DFT results

| Crystal | Space group | Method | Average volume per atom [Å3/atom] | experimental value |
|---|---|---|---|---|
| CaFe12 | I4/mmm | DFT (r2SCAN) | 13.3 | - |
| cubic F3Sc | - | PBE0 | 16.4 | volume 16.15 Å³/atom (300 K, diffraction) |
| Cu3ISe3Ti | R3m | DFT-PBE | 24.6 | - |
| C2KO6Y | P-6 | r2SCANh | 14.1 | - |
| Li8O6Zr | R-3 | DFT (r2SCAN) | 8.8 | - |
| BaBiClO2 | Cmcm | r2SCAN+rVV10 | 21.5 | - |
| As2Cu3Mn3Si | P-62m | DFT (r2SCAN) | 14.4 | - |
| CuNbRe2S4 | P-1 | DFT-PBE | 17.5 | - |